According to r²SCAN+rVV10, zirconium nitride (ZrN) [P-6m2, no. 187] (spin-restricted) has a V/N of 12.3 Å³ per atom. Experiment gives ZrN (Fm-3m) a volume of 11.99 Å³/atom (diffraction).
According to the study of adsorption in HSE06+D4 (starting from r²SCAN+rVV10's structures), a (010)-oriented MgAl2SiN4 surface [Pmn21, no. 31] (slab: large) has an E_ads of CO (HSE06+D4) of -1.08 eV.
At the GGA-PBEsol level, a (10-14)-oriented surface of strontium copper arsenide (SrCu4As2) [R-3m, no. 166] shows a work function of 3.86 eV.
At the r²SCAN+rVV10 level, potassium holmium telluride (KHoTe4) [P4/nbm, no. 125] shows a V/N of 33.2 Å³ per atom.
According to r²SCAN, a (010)-oriented Cs12PbHg11Sb12Se36 surface [Cm, no. 8] has a γ_surf of 0.19 J/m2.
At the r²SCAN level, B2 nickel monosilicide shows a ΔE_f of -0.23 eV/atom. In the lab, NiSi (Pnma) shows a formation enthalpy of -86.3 kJ/mol.
At the r²SCAN level, cesium barium iron arsenide (CsBaFe4As4) [Cmmm, no. 65] shows a bulk modulus B_0 of 49 GPa.
At the r²SCAN level, C15 HfW2 shows an elongation of the Wulff shape of 1, a flatness of the Wulff construction of 1, a weighted surface energy of the Wulff shape of 3.28 J/m2, a formation energy of a 5 nm nanoparticle of 0.291 eV/atom and a sphericity Ψ of the equilibrium particle shape of 0.98.
According to r²SCAN, GdZn2 [Imma] has a calculated band gap E_g of 0.00 eV.
According to HSE, CdAlAsSe [R3m, no. 160] has a calculated band gap E_g of 1.94 eV.
According to r²SCAN+U, aluminum chromium tungsten oxide (AlCrW2O8) [P2/c, no. 13] has a ΔE_f of -2.42 eV/atom.
At the r²SCAN level, Ta2OsB2 [P4/mnc] shows a modulus of rigidity (G) of 181 GPa and a Young's modulus of 458 GPa.
According to HSE06+D3, Ca2Bi2Se5 [P-3m1] has a ΔE_f of -1.25 eV/atom.
At the GGA-PBEsol level, the (110) surface of PrNiSi2 [Cmcm] (no spin) shows a work function of 3.01 eV.
According to r²SCAN, a (010)-oriented intermetallic CaY3Au2 surface [Pmc21, no. 26] has a H adsorption energy (r2SCAN) of -0.89 eV, a Cl adsorption energy (r2SCAN) of -3.39 eV and a r2SCAN adsorption energy of H relative to that of Cl of 2.50 eV.
According to r²SCAN, intermetallic MgPd4Au4 [I4/mmm, no. 139] has a calculated density of 14.17 g/cc, an E_compound − E_competing phases of 9 meV atom⁻¹, a cohesive energy E_c of 3.84 eV/atom and a DOS at the Fermi level of 0.32 per eV per atom.